[DFT (PBE)] Pt2Ni3 [C2/m], (001) surface, thickness t = 8.4 Å: specific surface energy = 2.1 J/m^2
[rev-vdW-DF2] ordered W0.5Mo0.5Se0.5Te1.5 [Pm]: average interlayer spacing = 6.972 angstrom
[DFT (LDA)] Ta2Si [I4/mcm], (101) surface, 7.7 Å film: average nearest-neighbor distance = 2.547 angstrom, slab thickness between the outermost nuclei = 6.181 angstrom, shortest interatomic distance d_min = 2.470 angstrom
[DFT (PBEsol)] Fe2O3 [R-3c], (0001) surface, thickness t = 4.4 Å (remark: doubtful): N(E) within ~0.2 eV of E_F = 0.821 states/eV per atom, spin polarisation of the electronic states near the Fermi level = 26.35 %, largest local magnetic moment (spin contribution) = 2.404 μB
[DFT (PBE)] SnGe2Te3 [Cm], (010) surface, thickness t = 8.6 Å: ionisation energy = 4.7 eV
[DFT (PBEsol)] willemite-II Si3N4, neutral V_N, periodic cell with 28 atoms: computed largest E_g near the Fermi energy = 1.865 eV, computed energy separation between the highest filled and lowest empty states = 0.000 eV; vs lab value: undoped Si3N4 (amorphous): band gap = 5.0 eV (298 K)
[DFT (LDA)] PdNiAl3 [P3m1], neutral Al_i, periodic cell with 30 atoms: greatest distance moved by any host atom = 0.437 angstrom
[DFT (PBEsol)] Ta2C [R-3m], (10-11) surface, thickness t = 13.2 Å (remark: doubtful: the cells may differ in a second way, such as a distortion that only some of them made, so their differences needn't come from the stated change): electron work function = 4.3 eV
[optB88-vdW] cubic ScB12, (001) surface, thickness t = 11.1 Å (remark: doubtful: it includes the strain energy of another functional's geometry): specific surface energy = 4.1 J/m^2
[HSE06@PBE] 3C-SiC [F-43m], (110) surface, 7.8 Å film, hydrogen-capped: computed VBM–CBM gap = 3.0 eV; vs lab value: bulk SiC (3C, F-43m): band gap = 2.2 eV (298 K)
[MS2] phenacite-type Ge3N4, neutral V_Ge, germanium-rich, 28 atoms/cell (remark: doubtful: it includes the strain energy of another functional's geometry): formation enthalpy = 8.2 eV
[DFT (LDA)] FeCl2 [P4_2/mnm], (100) surface, thickness t = 8.9 Å (remark: not the ground state): net spin moment = 1.3 μ_B/atom
[HSE06@PBE] ordered Ga1.5Al0.5O3 [Cm]: computed largest E_g near the Fermi energy = 4.201 eV, computed energy separation between the highest filled and lowest empty states = 4.201 eV; vs lab value: Ga1.5Al0.5O3 (alloy, monoclinic beta, C2/m): band gap = 5.15 eV (film, XPS energy loss onset)
[PBE+D4] ε-InSe, neutral V_In (site 2 of 2), periodic cell with 32 atoms (remark: doubtful: the moment doesn't fit the electron count, so bands are partly filled on this k-mesh): total spin magnetic moment of the cell = 0.556 μB, largest local magnetic moment (spin contribution) = 0.040 μB
[HSE06@PBE] ordered MoS0.25Se1.75 [P3m1]: computed largest E_g near the Fermi energy = 1.053 eV, computed energy separation between the highest filled and lowest empty states = 1.053 eV
[DFT (PBEsol)] Sc2O3 [R-3c]: computed VBM–CBM gap = 4.2 eV; vs lab value: Sc2O3 (cubic, Ia-3): band gap = 6.0 eV